First-principles data

NiRh$_3$(110) [Pmmm] (6.5 Å thick film) was studied in HSEsol, where its calculated E$_g$ equals 0.00 eV.
PdRhTi$_4$ [P4/mmm] was studied in DFT (LDA), where its calculated E$_g$ equals 0.00 eV.
Au$_8$Pd [I4/mmm] was studied in hybrid DFT (HSE06), where its calculated E$_g$ equals 0.00 eV.
Within hybrid DFT (HSE06), ZrAg$_2$Sr$_2$Se$_5$ [C2/m] is found to have a calculated E$_g$ of 0.94 eV.
Within hybrid DFT (HSE06), Sn$_2$Pd$_4$ScMg [R-3m] is found to have a calculated E$_g$ of 0.00 eV.
Within HISS, GaCrSe$_3$ [P2$_1$/m] is found to have a calculated E$_g$ of 1.69 eV.
Zr$_2$HfSe$_3$Te$_2$S [Cm] was studied in N12-SX, where its calculated E$_g$ equals 0.31 eV.
Within hybrid DFT (HSE06), the (110) surface of La3Ag2Zn [P4/mmm] (7.9 Å film) is found to have a calculated E$_g$ of 0.00 eV.
Ga$_2$Au$_2$HfLa(11-20) [P-6m2] (6.7 Å thick film) was studied in r2SCAN+SOC, where its calculated E$_g$ equals 0.00 eV.
Within hybrid DFT (HSE06), RbSbF$_3$Br(010) [P-1] (6.8 Å thick film) is found to have a calculated E$_g$ of 5.05 eV.
NaO$_2$Cl(100) [C2/c] (5.8 Å thick film) was studied in DFT (LDA), where its calculated E$_g$ equals 3.07 eV.
Within HSE12, AlHf$_2$C MAX phase(11-20) (6.5 Å thick film) is found to have a calculated E$_g$ of 0.00 eV.
The (110) surface of Pd2Ni [Immm] (10.8 Å film) was studied in SOGGA, where its calculated E$_g$ equals 0.00 eV.
Within vdW-DF2, SnPbSSe(010) [Cm] (18.8 Å thick film) is found to have a calculated E$_g$ of 0.79 eV.
The (001) surface of Y2Te3 [Fddd] (6.4 Å film) was studied in hybrid DFT (HSE06), where its calculated E$_g$ equals 1.85 eV.
AgScFr$_2$Cl$_6$(110) [Fm-3m] (14.7 Å thick film) was studied in hybrid DFT (HSE06), where its calculated E$_g$ equals 4.77 eV.
The (001) surface of Ir5Rh4 [Immm] (22.8 Å film) was studied in DFT (r2SCAN), where its calculated E$_g$ equals 0.00 eV.
The (100) surface of MgMnGe [P4/nmm] (5.7 Å film) was studied in r2SCAN+rVV10, where its calculated E$_g$ equals 0.00 eV.
A slab model of the (010) surface of Pb$_2$FeLiO$_6$ (film thickness ~8 Å, plane indexed on the ordered lattice) was studied in PBEsol+DMFT (remark: not the ground state), where its calculated E$_g$ equals 0.00 eV.
Within hybrid DFT (HSE06), ZnCaPH(11-20) [R-3m] (8.0 Å thick film) is found to have a calculated E$_g$ of 2.13 eV.
rhombohedral AuBi2Te [R-3m] was studied in SOGGA (remark: doubtful: it relaxed to a cell whose proportions differ from the given one's by over 8%), where its calculated E$_g$ equals 0.00 eV.
Within hybrid DFT (HSE06), the (110) surface of Hf5In3 [P4/mmm] (4.3 Å film) is found to have a calculated E$_g$ of 0.00 eV.
Experiment gives In3Al2P5 (alloy, P63mc) a band gap of 2.23 eV (nanostructure, 300 K, photoluminescence). Within PBE0-1/3, In3Al2P5 [Cm] is found to have a calculated E$_g$ of 3.20 eV.
Within hybrid DFT (HSE06), Ru$_2$SrGe$_2$ [Fddd] is found to have a calculated E$_g$ of 0.00 eV.
As measured, InGaO3 (β-Ga2O3 type, C2/m) has a band gap of 3.3 eV (approximate). Within DD-r2SCANH, InGaO3 [Cmc21] is found to have a calculated E$_g$ of 4.12 eV.
The (110) surface of IrNiCuAl [F-43m] (6.2 Å film) was studied in hybrid DFT (HSE06), where its calculated E$_g$ equals 0.00 eV.
Experimentally, Pd2Bi (phase not stated) has a band gap of 0 eV (a metal, no gap). Within HSEsol, Pd2Bi [P-62m] is found to have a calculated E$_g$ of 0.00 eV.
The (001) surface of MgAu8Ga2 [C2/m] (12.4 Å film) was studied in hybrid DFT (HSE06), where its calculated E$_g$ equals 0.00 eV.
Within hybrid DFT (HSE06), CaPbO3 [Pnma] is found to have a calculated E$_g$ of 1.76 eV.
Within DFT (r2SCAN), Rb$_2$Sb$_2$Al$_2$O$_7$(10-11) [P-3m1] (12.7 Å thick film) is found to have a calculated E$_g$ of 2.44 eV.
Within hybrid DFT (HSE06), Ni$_2$CoTe$_2$(110) [Ibam] (10.3 Å thick film) is found to have a calculated E$_g$ of 0.00 eV.
As measured, bulk AlP (cubic, F-43m) has a band gap of 2.4 eV (298 K). Within r2SCAN+D4, NiAs-type aluminum phosphide(11-20) [P6$_3$/mmc] (7.2 Å thick film) (remark: doubtful: the gap is so narrow that the bands may be crossed or inverted) is found to have a calculated E$_g$ of 0.09 eV.